Crystal & Symmetry & Functional & Remark & Result & experiment \\
\hline
B2 ClCs & - & revTPSS & - & C33 33.6 GPa; C44 7.6 GPa; C66 7.6 GPa & C44 8 GPa (ClCs type, 298 K) \\
S₄Sc₂Zn thiospinel & - & r2SCANh & - & formation energy from the elements -1.90 eV atom⁻¹ & - \\
B2 AuY & - & SCAN & - & formation energy from the elements -1.11 eV atom⁻¹ & - \\
InNaO₆Te₂ & Pbca & RPBE & - & theoretical band gap 2.88 eV & - \\
ISbSe & Pnma & OFR2 & without LO-TO splitting & maximum zone-center phonon frequency (no LO-TO splitting) 214 cm-1 & ISbSe (Pnma): highest zone-centre phonon 206 cm⁻¹ (film, Raman scattering) \\
antifluorite Na₂Se & - & r2SCAN+D4 & - & cell length a 6.765 angstrom & a = 6.823 Å (antifluorite) \\
Cs2CuCl4 & Pnma & optB86b-vdW & - & volume 31.7 A^3/atom & volume 32.85 Å³/atom (diffraction) \\
NiO₆Ta₂ & P4₂/mnm & MS2 & - & theoretical minimum direct band gap 2.89 eV & - \\